First-principles data

HSE06+D3 gives rhombohedral AlSCl [#160] (+1.6% strain along the [11-20] axis, no transverse cell relaxation) a calculated minimum direct band gap of 5.068 eV, a median optical transition energy of 9.358 eV, a strain energy of 1.630 meV per atom and a σ_uniaxial (tensile > 0) of 1.384 GPa.
r2SCAN gives rhombohedral Ni2CuAl4 [#166] an average volume per atom of 13 Å3/atom.
HSE06+D3 predicts that rhombohedral fluorine (F) [#166] (under 2 GPa) (remark: doubtful: two programs disagree under rVV10) has a (V − V0)/V0 of -18.04 %.
PBEsol+DMFT predicts that monoclinic RuCo2Ni [#8] (+3% biaxial strain parallel to (010)) has a largest screened d-shell local moment in the paramagnetic phase of 0.757 μ_B, a largest instantaneous d-shell magnetic moment of 1.631 μ_B and a quasiparticle mass renormalisation of 2.040.
HSE06 predicts that cubic BaMgYTaO6 [#216] has a lattice parameter a of 7.965 Å, a density of 6.935 g/cc and a mean distance to the closest neighbouring atom of 2.140 Å.
SCAN gives monoclinic LiAs3O8 [#12] a calculated minimum direct band gap of 1.878 eV.
rVV10 predicts that β-acetonitrile (C2H3N) [Cmc21] (+3% uniaxial strain along [010]) has a strain energy of 0.455 meV per atom and a σ_uniaxial (tensile > 0) of 0.496 GPa.
HSE06 predicts that monoclinic Ca2ZnSb2 [#12] ((010) biaxial strain, ε∥ = +2%, ε⊥ = 0) has a calculated electronic band gap of 0.3 eV.
r²SCAN+D3(BJ)-ATM+SOC predicts that trigonal ordered Si1.5Sn0.5C [#156] (+1.5% biaxial strain parallel to (0001)) has a density of electronic states g(E) within roughly 0.4 eV on either side of the Fermi level of 0.096 states/eV per atom, a strain energy of 6.248 meV per atom and a mean in-plane normal stress in the tension-positive convention of 4.233 GPa.
HSE06 predicts that monoclinic K2Pt4SeS5 [#8] (same cell size and shape as Rb2Pt4SeS5) (remark: doubtful: two programs disagree under PBEsol) has a mh* (harmonic average over directions) of 1.664 m₀.
PBEsol predicts that tetragonal HfTaZr2Ge2 [#99] has a calculated electronic band gap of 0.0 eV.
r2SCAN gives tetragonal Nb3ZnIn2 [#123] (under 6 GPa) an average volume per atom of 18 Å3/atom.
In experiments on CdZn3Se4 (alloy, F-43m), the band gap is 2.46 eV (film, 15 K, photoluminescence). HSE06 predicts that CdZn3Se4 [I-42m] has a calculated electronic band gap of 2.1 eV.
PET-OMat-S (machine-learned potential) predicts that tetragonal CaWMnP2 [#119] (+2% strain along the [100] axis, no transverse cell relaxation) has a strain energy of 2.665 meV per atom and a σ_uniaxial (tensile > 0) of 2.321 GPa.
r2SCAN gives hexagonal KBaSb [#189] an average volume per atom of 41 Å3/atom.
HSE12s predicts that hexagonal NiWSb2 [#194] has a bulk modulus K of 149 GPa.